Computed values

When monoclinic yttrium thiophosphate (YPS₄) [C2/m, monoclinic] is calculated with hybrid DFT (HSE06), the calculated smallest valence-to-conduction band separation at the same k-point is 2.68 eV and the calculated band gap with SOC is 2.61 eV.
When hexagonal NaBrF₂ [P6₃/mmc, hexagonal] is calculated with hybrid DFT (HSE06), the calculated smallest valence-to-conduction band separation at the same k-point is 3.15 eV, the calculated band gap with SOC is 2.98 eV and the calculated SOC-corrected minimum direct gap is 2.98 eV.
We ran DFT (r2SCAN) on trigonal PuMnLiO₆ [P3̄1c, trigonal] and found that its calculated smallest valence-to-conduction band separation at the same k-point is 1.38 eV and its calculated band gap with SOC is 1.09 eV.
We ran hybrid DFT (HSE06) on monoclinic RhLi₄SbO₆ [C2, monoclinic] and found that its calculated smallest valence-to-conduction band separation at the same k-point is 4.27 eV, its calculated band gap with SOC is 4.19 eV and its calculated SOC-corrected minimum direct gap is 4.26 eV.
When triclinic C₁₁H₁₁F₅O₃S [P1̄, triclinic] is calculated with hybrid DFT (HSE06), the calculated smallest valence-to-conduction band separation at the same k-point is 3.27 eV and the calculated band gap with SOC is 3.27 eV.
We ran hybrid DFT (HSE06) on C6H12N2O2S [P-1] and found that its calculated smallest valence-to-conduction band separation at the same k-point is 4.96 eV and its calculated band gap with SOC is 4.92 eV.
We ran hybrid DFT (HSE06) on Ca2La8Cr5Ti5O30 [P-1] and found that its calculated smallest valence-to-conduction band separation at the same k-point is 1.45 eV.
When triclinic C₂₆H₂₆Br₂O₂P₂ [P1̄, triclinic] is calculated with hybrid DFT (HSE06), the calculated smallest valence-to-conduction band separation at the same k-point is 4.29 eV and the calculated band gap with SOC is 4.22 eV.
When monoclinic Mn₃NiZn₂O₈ [C2/m, monoclinic] is calculated with hybrid DFT (HSE06), the calculated smallest valence-to-conduction band separation at the same k-point is 1.84 eV.
We ran hybrid DFT (HSE06) on Fe2ScF9 [P-3m1] and found that its calculated smallest valence-to-conduction band separation at the same k-point is 5.71 eV.
When SrAc2HfO6 [R3] is calculated with hybrid DFT (HSE06), the calculated smallest valence-to-conduction band separation at the same k-point is 5.51 eV, the calculated band gap with SOC is 5.17 eV and the calculated SOC-corrected minimum direct gap is 5.48 eV.
We ran hybrid DFT (HSE06) on AlTa(PO4)2(SO4) [Cc] and found that its calculated smallest valence-to-conduction band separation at the same k-point is 5.16 eV, its calculated band gap with SOC is 5.11 eV and its calculated SOC-corrected minimum direct gap is 5.11 eV.
When AgIrF7 [Pnma] is calculated with DFT (r2SCAN), the calculated smallest valence-to-conduction band separation at the same k-point is 0.20 eV and the calculated band gap with SOC is 0.23 eV.
We ran r²SCAN+rVV10 on Li2Pb2WO6 [P-3] and found that its calculated smallest valence-to-conduction band separation at the same k-point is 2.93 eV and its calculated band gap with SOC is 2.21 eV.
When monoclinic WSr₂O₅ [C2/c, monoclinic] is calculated with GW (G₀W₀@r²SCAN), the calculated smallest valence-to-conduction band separation at the same k-point is 4.67 eV, the Z_VBM is 0.74, the quasiparticle residue at the bottom of the conduction band is 0.79, the calculated band gap with SOC is 4.32 eV and the calculated SOC-corrected minimum direct gap is 4.62 eV. Experimentally, WSr2O5 (Pna21) has a band gap of 4.0 eV (powder, UV-vis diffuse reflectance).
We ran r²SCAN+rVV10 on triclinic NbPF₁₀ [P1̄, triclinic] and found that its calculated smallest valence-to-conduction band separation at the same k-point is 5.18 eV.